First-principles data

Within GGA-PBEsol, Fe (Fm-3m, No. 225) is found to have an atomic volume of 9.9 Å3/atom. Experiment gives Fe (Im-3m) a volume of 11.78 Å³/atom (diffraction). Within GFN1-xTB (tight binding), C1 Si9 (I-4, No. 82) is found to have a K0 of 104 GPa. Within MACE-MPA-0+D3(BJ) (machine-learned potential), In1 Sb3 Se1 Te5 (Cm, No. 8) is found to have an atomic volume of 30.9 Å3/atom. Within GGA-PBE, Mn1 Na8 P4 (Fd-3m, No. 227) is found to have a net magnetization of 0.00 Bohr magnetons per atom.